DFT results

We ran AM05 on InAl2AsSb2 [#119] and found that its calculated energy band gap is 0.46 eV.
We ran TPSS on fluorite-type mercury difluoride (under 1.5 GPa pressure) and found that its calculated energy band gap is 1.12 eV.
We ran PBE0 on ordered Si0.5Ge0.5 [#187] (ε_biax = +3.6% in the (0001) plane) (remark: doubtful: the step to a band edge, which was taken from another method's bands, may not hold here) and found that its calculated energy band gap is 1.13 eV. In the lab, Si0.5Ge0.5 (alloy, amorphous) shows an optical gap of 1.45 eV (film, hydrogenated a-Si,Ge:H, about 50 at.% Ge, glow discharge, Tauc plot).
We ran optB88-vdW on ordered AgBr0.75Cl0.25 [#221] and found that its calculated energy band gap is 0.88 eV.
We ran GGA-PBE on alpha-zirconium (uniaxial [11-20] strain of +2.4%, laterally clamped) and found that its calculated energy band gap is 0.00 eV. In the lab, unstrained Zr (hexagonal, P63/mmc) shows a band gap of 0 eV (a metal, no gap).
We ran LDA on hexagonal molybdenum monophosphide and found that its calculated energy band gap is 0.00 eV. Experimentally, it has a band gap of 0 eV (a metal, no gap).
We ran GGA-PBE on B2 NiZn (in the NiAl lattice) and found that its calculated energy band gap is 0.00 eV.
We ran B3LYP on KLaS2 (potassium lanthanum sulfide) [#166] and found that its calculated energy band gap is 4.02 eV. In experiments on KLaS2 (R-3m), the band gap is 3.82 eV (doped, band edge in photoluminescence excitation).